First-principles data

We ran DFT (PBE) on ScZnAlO4 in R3m and found that its effective mass of electrons is 0.32 m_e.
We ran PW91 on TiAlSi in Fdd2 and found that its volume per atom is 15.5 Å³/atom.
When a MnP-type nickel germanide(010) slab (film thickness 7.0 Å) is calculated with DFT (r2SCAN), the work function φ is 4.66 eV.
When Zn-site Ga (site 3 of 3) in ordered Mg0.5Zn0.5O in C2 (on 1 of 9 sublattice sites) is calculated with DFT (LDA) (remark: doubtful: it includes the strain energy of another functional's geometry), the substitution energy is 0.24 eV.
We ran MACE-MPA-0 (machine-learned potential) on ScVGe4 in F222 and found that its formation energy from the elements is -0.27 eV/atom.
We ran DFT (PBEsol) on an ordered TiGa0.5Al0.5(110) slab in P4/mmm (film thickness 8.0 Å) and found that its work function φ is 4.11 eV.
We ran DFT (PBE) on an ordered Cs0.5Rb0.5GaS2(100) slab in C2 (film thickness 17.7 Å) and found that its average nearest-neighbor distance is 2.596 Å, its distance between the top and bottom atomic planes of the slab is 16.29 Å and its minimum interatomic distance is 2.298 Å.
When Cr-site Fe in rhombohedral lanthanum chromite (on 1 of 6 sublattice sites) is calculated with DFT (PBE), the net μ_spin per cell is 2 μB and the maximum site-projected spin moment is 3.635 μB.
We ran DFT (PBE) on a lithium fluoride(110) slab (film thickness 4.3 Å) and found that its computed energy gap is 5.64 eV. In the lab, bulk LiF (Fm-3m) shows an optical gap of 12.6 eV (lowest exciton).
We ran DFT (r2SCAN) on Nb-site Hf in NbVO5 in Cm (on 1 of 4 sublattice sites) and found that its net μ_spin per cell is 1 μB and its maximum site-projected spin moment is 0.743 μB.
When a dicalcium germanide(010) slab in Pnma (film thickness 9.6 Å) is calculated with DFT (r2SCAN), the γ_surf is 0.81 J/m2.
We ran r2SCAN+D3(BJ) on an α-rhodium(III) oxide(0001) slab (film thickness 18.7 Å) and found that its γ_surf is 1.87 J/m2.
We ran DFT (PBEsol) on the (001) surface of PtPd2 in I4/mmm (11.9 Å film) and found that its work function φ is 5.18 eV.
We ran DFT (r2SCAN) on the (110) surface of CsCl-type LiHg in Pm-3m (9.2 Å film) and found that its DOS within ~0.2 eV of EF is 0.354 states/eV per atom.
When CdZn2Te3 in P3m1 is calculated with DFT (PBE), the volume per atom is 31.7 Å³/atom.
When the (0001) surface of W3Mo in R-3m (5.5 Å film) is calculated with DFT (PBE), the γ_surf is 3.43 J/m2.
We ran DFT (PBEsol) on a neutral Cu interstitial in Cu2TlTe2 in I4/mmm (25-atom cell, from the pure elements) and found that its formation enthalpy is 0.35 eV.
When ordered Sc1.5Al0.5YN3 in C2 is calculated with hybrid DFT (HSE06) (remark: doubtful: it includes the strain energy of another functional's geometry), the mixing enthalpy with respect to C2 ScYN2 and C2 ScAlN2 is 60.36 meV atom⁻¹.
When TlTaS3 in Pnma is calculated with PET-OMat-S (machine-learned potential), the volume per atom is 24.6 Å³/atom. Measurements on TlTaS3 (Pnma) find a volume of 22.97 Å³/atom (diffraction).
When a hexagonal cadmium selenide(10-10) slab (film thickness 11.2 Å) is calculated with RPBE, the computed Eg^dir is 1.294 eV. When bulk CdSe (P63mc) is measured, the band gap is 1.74 eV (300 K).
When D019 Mg0.25Cd0.75 in P6_3/mmc is calculated with DFT (PBE), the formation energy from the elements is -0.07 eV/atom. As measured, it has a formation enthalpy of -0.0538 eV/atom (298 K).
We ran DFT (r2SCAN) on Y-site Ca in yttrium antimonide in F-43m (on 1 of 16 sublattice sites) and found that its substitution energy is 1.23 eV.
When the (110) surface of Au in Im-3m (4.6 Å film) is calculated with DFT (PBE), the computed energy gap is 0.00 eV. Experiment gives bulk Au (phase not stated) a band gap of 0 eV (a metal, no gap).
We ran DFT (PBEsol) on a C49-titanium disilicide(001) slab (film thickness 3.6 Å) and found that its γ_surf is 1.94 J/m2.
We ran DFT (PBE) on a film with its surfaces parallel to the (111) planes of nickel (thickness ~10 Å, Au replacing the outermost Ni atoms) and found that its DOS within ~0.2 eV of EF is 1.209 states/eV per atom, its degree of spin polarisation around EF is -72.39 % and its maximum site-projected spin moment is 0.728 μB.
When an ordered Ba0.5Sr0.5Si2(110) slab in C222_1 (film thickness 6.7 Å) is calculated with DFT (PBE), the work function φ is 3.32 eV.
We ran DFT (PBEsol) on an ilmenite-type sodium niobate(10-11) slab (film thickness 17.7 Å) and found that its computed energy gap is 3.85 eV. In the lab, bulk NaNbO3 (perovskite, Pbcm) shows a band gap of 3.3 eV.
When Cd5STe4 in Cm is calculated with TPSS, the orientationally averaged effective hole mass (harmonic average) is 0.193 m_e.
When a neutral vacant Zr site (site 2 of 2) in ordered Hf0.25Zr0.75O2 in Amm2 (24-atom host supercell, chemical potentials taken from the elemental phases) is calculated with rSCAN (remark: doubtful: it includes the strain energy of another functional's geometry), the formation enthalpy is 18.64 eV.
When SnGe2CSi8 in P1 is calculated with DFT (r2SCAN), the volume per atom is 19.5 Å³/atom.
We ran PBE0 on sulvanite-type copper tantalum telluride and found that its computed energy gap is 2.56 eV.
When germania in P6_322 is calculated with MACE-MPA-0+D3(BJ) (machine-learned potential), the volume per atom is 17.9 Å³/atom. When GeO2 (P42/mnm) is measured, the volume is 9.21 Å³/atom (diffraction).